CdIn2S4 (space group Fd-3m) by rVV10 => a 11.054 angstrom [experimental value: a = 10.797 Å]
chalcopyrite LiInTe2 (space group I-42d), on the r2SCAN+rVV10 structure by r2SCAN0 => calculated smallest direct gap 3.20 eV [experimental value: band gap = 1.46 eV (chalcopyrite)]
3C-carborundum by PBE => a 4.380 angstrom [experimental value: a = 4.36 Å (3C, 300 K)]
columbium by r2SCAN0 => V/N 18 Å³ per atom [experimental value: volume = 18.56 Å³/atom (diffraction)]
orthorhombic OsB2 (space group Pmmn) by PBE0 => ΔHf -0.3 eV atom⁻¹
orthorhombic BaCoF4 (space group Cmc21, no. 36) by PBE+D3 => a 4.216 angstrom, unit cell dimension b 14.695 angstrom, unit-cell parameter c 5.871 angstrom [experimental value: a = 4.217, b = 14.657, c = 5.866 Å (296 K, diffraction, on the paper's own axes)]
ThSi2-type BaGe2 (space group I41/amd) by revPBE+D3 => a 4.729 angstrom, unit-cell parameter c 14.652 angstrom [experimental value: a = 4.769, c = 14.737 Å (diffraction)]
brucite MDH by HSE06 => low-frequency dielectric constant 7 [experimental value: static permittivity = 8.9 (brucite)]